Simulation summary

compound	symmetry	system	measured	theory	remark	result
La₂PdCuO₆	-	(11-20)-oriented slab, about 8 Å thick, with S for the outermost O	-	HSE	doubtful: a missing or small moment may come from starting with too little spin, or none	density of states N(E) averaged over approximately EF ± 0.2 eV 0.136 states/eV per atom
CoNi₂B	P1, no. 1	-	-	GGA-PBEsol	-	magnetic moment 0.27 μB per atom
CuTi₂O₅	C2/c, no. 15	-	-	r²SCAN	-	largest single-site spin moment (m_max) 0.660 μB
Ca₃Pd₂In₃Ge	P31m, no. 157	neutral calcium self-interstitial, 27-atom cell, from the pure elements	-	MACE-MPA-0 (machine-learned potential)	-	E_form 2.35 eV
Ruddlesden-Popper Ba₂SnO₄	I4/mmm, no. 139	sodium incorporated on the tin sublattice, 1 in 5	-	DD-PBE0	-	calculated max. energy gap near EF 2.966 eV; calculated highest occupied to lowest unoccupied eigenvalue gap 0.000 eV; net spin magnetisation per cell 3 μB
La₂PdCu₃Al₄	P-4m2, no. 115	tin incorporated on the aluminum sublattice (site 1 of 3), 1 in 16	-	AM05	doubtful: it includes the strain energy of another functional's geometry	ΔE_sub -0.32 eV
La₂ScPt₄Ga₃	P-4m2, no. 115	neutral platinum vacancy (site 2 of 3), 30-atom cell, from the pure elements	-	BEEF-vdW	doubtful: it includes the strain energy of another functional's geometry	E_form 1.57 eV
BaPt2GeBi	P21/m	(100) surface, 4.8 Å film	-	r²SCAN	-	workfunction 3.00 eV
Ba3AuGa	Fmmm	neutral Ba vacancy (4-fold site), 30-atom cell	-	HSE	-	density of states N(E) averaged over approximately EF ± 0.4 eV 0.686 states/eV per atom
sillimanite (Al2SiO5)	Pnma	Te substituting for Al (4-fold site), 1 in 16	undoped Al2SiO5 (Pnma): band gap 9.1 eV (single crystal, XPS valence edge plus core-level electron energy loss onset)	HSE	-	calculated max. energy gap near EF 2.614 eV; calculated highest occupied to lowest unoccupied eigenvalue gap 2.033 eV; net spin magnetisation per cell 1 μB; largest single-site spin moment (m_max) 0.170 μB
(100) MgAg₂GeO₄ surface	I-4, no. 82	7.5 Å film	-	HSE	-	calculated lowest direct band-gap energy E_dir 2.098 eV
PdGeS₃	-	2D sheet	-	HSE03	doubtful: this method may have relaxed the cell to another structure than the given one	calculated max. energy gap near EF 2.619 eV; calculated highest occupied to lowest unoccupied eigenvalue gap 2.619 eV
WVS₄	P-3m1, no. 164	selenium incorporated on the sulfur sublattice (site 1 of 4), 1 in 24	-	HSE06+D3(BJ)	-	net spin magnetisation per cell 6.093 μB; largest single-site spin moment (m_max) 1.165 μB
In₈PAs₃Sb₄	R3m, no. 160	neutral antimony-on-arsenic antisite defect (site 2 of 3), 48-atom cell	-	HSE	doubtful: the k-mesh, or the interpolation on it, may be too coarse	calculated highest occupied to lowest unoccupied eigenvalue gap 0.058 eV
(101) BaCo₂N₂ surface	I4/mcm, no. 140	7.5 Å film	-	GGA-PBEsol	-	workfunction 3.49 eV
Pb2Sn2HgS5	Cm	(010) surface, 6.2 Å film	-	r²SCAN	-	specific surface energy 0.33 J/m2
(10-10) SrLaIn surface	P6₃/mmc, no. 194	9.7 Å film	-	HSE	doubtful: it includes the strain energy of another functional's geometry	specific surface energy 1.04 J/m2
Ga₂AlAs₃	P3m1, no. 156	neutral gallium vacancy (site 1 of 4), 36-atom cell	-	HSE	doubtful: a hybrid seldom loses a moment, so this one has probably kept a false state from its start	calculated max. energy gap near EF 0.812 eV; calculated highest occupied to lowest unoccupied eigenvalue gap 0.000 eV; net spin magnetisation per cell 0.000 μB; largest single-site spin moment (m_max) 0.001 μB
Sc2CrC2	C2/m	-	-	r²SCAN	-	lattice parameter along the a axis 10.23 Å; unit cell dimension b 4.697 Å; unit-cell parameter c 6.230 Å; crystal density 4.122 g/cc; mean nearest-neighbour (NN) spacing 2.008 Å; conventional unit cell angle β 116.7 degrees
ordered Ga₀.₂₅Al₀.₇₅Sb	P3m1, no. 156	neutral antimony-on-gallium antisite defect, 32-atom cell	-	HSE	-	calculated max. energy gap near EF 0.394 eV; calculated highest occupied to lowest unoccupied eigenvalue gap 0.394 eV
SrCaMg4As2P2	Cmmm	-	-	GGA-PBEsol	-	V/N 22.4 Å3/atom
gamma-BeCu	-	-	-	GGA-PBEsol	-	density of states N(E) averaged over approximately EF ± 0.4 eV 0.259 states/eV per atom
LiYS2	I41/amd	(001) surface, 11.0 Å film	-	r2SCAN+rVV10	-	ionization potential 5.13 eV
WMoS₃Se	Pmc2₁, no. 26	bromine incorporated on the sulfur sublattice (site 3 of 3), 1 in 12	-	SevenNet-l3i5+D3(BJ) (machine-learned potential)	-	ΔE_sub 0.65 eV